Calculated properties

C10H6O6 (space group C2/c, No. 15), pressure: 0.5 GPa; HISS; theoretical band gap 3.49 eV
In7Ag2LaCa2 (space group R-3m, No. 166); r2SCAN; theoretical band gap 0.00 eV
NpBr3 (space group P63/m), +0.8% biaxial strain in the (0001) plane; HSE06; theoretical band gap 3.31 eV
Co2Cu5Ni5 (space group C2/m), +1.5% biaxial strain in the (001) plane; HSE06; theoretical band gap 0.00 eV
HgMg3N2O (space group P4/mmm, No. 123); rVV10; theoretical band gap 0.00 eV
In2LaNaI6 (space group R3, No. 146), -4.5% strain along [0001], no Poisson relaxation; SCAN; theoretical band gap 3.03 eV
CdMg3S3Se (space group Pmm2); r2SCAN; theoretical band gap 2.97 eV
Pt2VS6 (space group R-3, No. 148), antiferromagnetic order between adjacent (10-10) planes; HISS (remark: doubtful: the cells may differ in a second way, such as a distortion that only some of them made, so their differences needn't come from the stated change); theoretical band gap 1.18 eV
NbMoPt6 (space group P4/mmm), -0.5% biaxial strain in the (001) plane; PBEsol; theoretical band gap 0.00 eV
PbO2 (space group C2/m, No. 12); SCAN; theoretical band gap 0.00 eV; vs experimental value: PbO2 (β, P42/mnm): optical gap = 1.7 eV
SnNb3Ge5 (space group C2, No. 5); HISS+SOC; theoretical band gap 0.00 eV
SnCdBeO4 (space group I-4, No. 82); DD-RSH-CAM; theoretical band gap 4.57 eV
GaIn5Se8 (space group I-4, No. 82), constrained to the In5GaS8 lattice; PBEsol; theoretical band gap 0.00 eV
GaTi6N (space group R-3, No. 148); HSE06; theoretical band gap 0.00 eV
In5N2As2Sb (space group R3m, No. 160); HSE06; theoretical band gap 0.00 eV
Zn4SnS3Se2 (space group Imm2, No. 44); HSEsol+SOC; theoretical band gap 1.24 eV
V4ZrSe10 (space group P-3m1, No. 164); HSE06; theoretical band gap 0.00 eV
chalcopyrite SnZnP2 (space group I-42d, No. 122), +2% (001) biaxial strain; GLLB-SC; theoretical band gap 1.36 eV; vs experimental value: unstrained SnZnP2 (chalcopyrite, I-42d): band gap = 1.6 eV
KTlZn2P2 (space group P-3m1); HSE06; theoretical band gap 1.10 eV
Zn7PbO8 (space group P3m1, No. 156); HSE06; theoretical band gap 2.41 eV
HfGe7N8O4 (space group Imm2); DD-PBE0; theoretical band gap 1.65 eV
SnGe2SiO8 (space group Cmmm, No. 65), +1.6% strain along [010], no Poisson relaxation; PBEsol; theoretical band gap 1.63 eV
C28H22O2S4 (space group P21/c, No. 14), pressure: 1 GPa; DD-r2SCANH; theoretical band gap 1.94 eV
ZrSiS4 (space group I41/amd, No. 141), pressure: 1 GPa; GW (G0W0 from PBE); theoretical band gap 2.61 eV
AuLi3S2 (space group R32, No. 155); LDA; theoretical band gap 2.69 eV
NbLu2LiO6 (space group P21/c, No. 14), constrained to the LiLa2NbO6 lattice; HSE06; theoretical band gap 5.17 eV
C8H6S2 (space group P21/c, No. 14); optB88-vdW; theoretical band gap 2.50 eV
Al5Ga3As8 (space group Cm, No. 8), +2.25% strain along [001], no Poisson relaxation; PBEsol; theoretical band gap 0.79 eV
Ga5InAl2As7Sb (space group Pm, No. 6), uniaxial strain ε = -0.5% along [001]; r2SCAN (remark: doubtful: the gap is so narrow that the bands may be crossed or inverted); theoretical band gap 0.06 eV
Sn3Sr4O10 (space group I4/mmm, No. 139); r2SCAN50; theoretical band gap 7.04 eV
SiMnSe4 (space group C2/m, No. 12), -0.5% (100) biaxial strain; HSE12s; theoretical band gap 0.00 eV
Zn4K2Cs2Sb3P (space group Cm, No. 8), +2.4% strain along [001], no Poisson relaxation; HSE06; theoretical band gap 0.62 eV